{"compound": "cubic Laves phase MgZn₂", "method": "vdW-DF", "frequency of the lowest Γ-point optical mode (negative values denote imaginary frequencies) [cm⁻¹]": 44.45}
{"compound": "Al1 K1 O4 Sn1", "space_group": "P31c", "method": "MACE-MPA-0 (machine-learned potential)", "volume [A^3/atom]": 18.5}
{"compound": "As2 S1 Zn4", "space_group": "P3m1", "method": "PBEsol", "remark": "without LO-TO splitting", "highest-frequency Γ mode without LO–TO splitting [cm⁻¹]": 385}
{"compound": "Hf1 O8 V2 W1", "space_group": "P2", "method": "rVV10", "DOS within ~0.4 eV of EF [states/eV per atom]": 0.544, "spin polarisation in the vicinity of the Fermi level [%]": 83.25, "maximum local spin moment [μ_B]": 1.788}
{"compound": "TiMoSe2Te2", "space_group": "P-6m2", "method": "r2SCAN+rVV10", "DOS within ~0.2 eV of EF [states/eV per atom]": 0.333}
{"compound": "AgGaSn", "space_group": "I4mm", "system": "-1% biaxial strain in the (001) plane", "method": "PBEsol", "perpendicular strain ε⊥ along the (001) normal [%]": 1.050}
{"compound": "Au2 Ba1 Se2", "space_group": "I4/mmm", "method": "PBEsol", "calculated density [g/cm3]": 9.796, "mean nearest-neighbour (NN) spacing [Å]": 2.874, "unit-cell parameter a [Å]": 4.152, "lattice parameter c [Å]": 13.55, "Au-site bond length averaged over the 4 nearest neighbours [Å]": 2.760}
{"compound": "MoW2Te6", "system": "sheet", "method": "LDA+SOC", "calculated Eg^dir [eV]": 0.932}
{"compound": "In2ClI", "space_group": "Amm2", "method": "rVV10", "electron band mass [m_e]": 0.26}
{"compound": "beta-Li3PO4", "space_group": "Pmn21", "system": "+0.75% biaxial strain in the (100) plane", "method": "HSE06@PBE", "calculated Eg^dir [eV]": 7.710, "measured": "unstrained Li3PO4 (Pnma): optical gap = 8.37 eV (single crystal, 78 K, optical absorption edge at K = 100 cm-1)"}
{"compound": "Bi1 Sb3 Se3 Te3", "system": "isolated sheet", "method": "r2SCAN", "calculated band-gap energy [eV]": 1.10}
{"compound": "Co1 Ti1", "space_group": "P4/nmm", "method": "optB88-vdW", "calculated band-gap energy [eV]": 0.00, "measured": "Co1 Ti1 (Pm-3m): band gap = 0 eV (a metal, no gap)"}
{"compound": "loellingite FeAs₂", "system": "on the lattice of RuAs2", "method": "LDA", "mean nearest-neighbour (NN) spacing [Å]": 2.418, "Fe-site bond length averaged over the 6 nearest neighbours [Å]": 2.422}
{"compound": "zinc-blende ZnSe", "method": "PBEsol", "unit-cell parameter a [Å]": 5.638, "calculated density [g/cm3]": 5.350, "mean nearest-neighbour (NN) spacing [Å]": 2.441, "minimum first-shell distance around Zn [Å]": 2.441, "longest Zn bond length in the first coordination shell [Å]": 2.441, "measured": "a = 5.667 Å (zinc blende, 300 K), density = 5.26 g/cm³ (cubic)"}
{"compound": "Hf1 O10 Zr4", "space_group": "I4/m", "system": "+0.5% biaxial strain in the (100) plane", "method": "PBE", "volume [A^3/atom]": 11.2}
{"compound": "Cd1 S2 Zn1", "space_group": "P-6m2", "system": "started as Amm2", "method": "PET-OMat-S (machine-learned potential)", "volume [A^3/atom]": 22.7}
{"compound": "B1 Co2 Pd1", "space_group": "Pnma", "method": "MACE-MPA-0 (machine-learned potential)", "ΔEf [eV per atom]": -0.13}
{"compound": "Ca1 O6 Sr1 Ti2", "space_group": "I-42m", "system": "at 12 GPa", "method": "PBEsol", "unit-cell parameter a [Å]": 5.295, "calculated density [g/cm3]": 4.903, "mean nearest-neighbour (NN) spacing [Å]": 2.021, "Ti-site bond length averaged over the 6 nearest neighbours [Å]": 1.921}
{"compound": "GdAlO3", "space_group": "C2/m", "method": "PBE", "calculated band-gap energy [eV]": 3.06, "measured": "GdAlO3 (Pnma): optical gap = 7.08 eV (host exciton energy)"}
{"compound": "C1 Si7", "space_group": "C2/m", "system": "+1.5% biaxial strain in the (001) plane", "method": "PBEsol", "calculated band-gap energy [eV]": 0.00}
{"compound": "Co2 Cu1", "space_group": "I4/mcm", "system": "at 12 GPa", "method": "LDA", "net magnetization [μ_B/atom]": 1.06}
{"compound": "Mg1 O4 Zn3", "space_group": "P3m1", "system": "+0.5% biaxial strain in the (0001) plane", "method": "PBE", "volume [A^3/atom]": 12.4}
{"compound": "Co1 O1 Pd1 Se1", "space_group": "R3m", "system": "+1.5% uniaxial strain along [0001]", "method": "LDA", "DOS within ~0.2 eV of EF [states/eV per atom]": 0.787, "Fermi-surface average of vF [10⁵ m/s]": 1.889}
{"compound": "SnSiGe2", "space_group": "Pm", "method": "r2SCAN", "unit-cell parameter a [Å]": 7.149, "cell length b [Å]": 4.121, "lattice parameter c [Å]": 10.12, "calculated density [g/cm3]": 4.882, "mean nearest-neighbour (NN) spacing [Å]": 2.458, "conventional unit cell angle β [degrees]": 90.05}
{"compound": "S3 Sb4 Te3", "space_group": "Immm", "method": "LDA", "unit-cell parameter a [Å]": 3.802, "cell length b [Å]": 5.928, "lattice parameter c [Å]": 22.73, "calculated density [g/cm3]": 6.263, "mean nearest-neighbour (NN) spacing [Å]": 2.820, "minimum first-shell distance around Sb [Å]": 2.690}
{"compound": "Al1 As1 In1 P1", "space_group": "Pmm2", "system": "-0.5% uniaxial strain along [001]", "method": "PBEsol", "volume [A^3/atom]": 24.0}
{"compound": "La3 Si2", "space_group": "P4/mbm", "system": "-1.6% biaxial strain in the (001) plane", "method": "PBEsol", "calculated band-gap energy [eV]": 0.00}
{"compound": "Mn1 P1 S3", "space_group": "C2/m", "method": "TASK", "net magnetization [μ_B/atom]": 0.00}
{"compound": "SrBrI", "system": "sheet", "method": "HSE06@PBE", "remark": "doubtful", "EA [eV]": 1.84}
{"compound": "Sb1 Se5 Ta1", "space_group": "P2/m", "method": "PBEsol", "calculated density [g/cm3]": 6.062, "mean nearest-neighbour (NN) spacing [Å]": 2.559, "unit-cell parameter a [Å]": 8.306, "cell length b [Å]": 4.539, "lattice parameter c [Å]": 10.14, "conventional unit cell angle β [degrees]": 90.06}
{"compound": "ThCr2Si2-type BaPd₂As₂", "space_group": "I4/mmm", "system": "on the lattice of BaNi2As2", "method": "r2SCAN", "DOS(EF) [states/eV per atom]": 0.811}
{"compound": "Ge1 Sb4 Sn1 Te8", "space_group": "R-3m", "method": "rVV10", "G_VRH [GPa]": 22.33, "E_Hill [GPa]": 55.50, "C11 [GPa]": 74.06, "C12 [GPa]": 18.51, "C13 [GPa]": 24.60}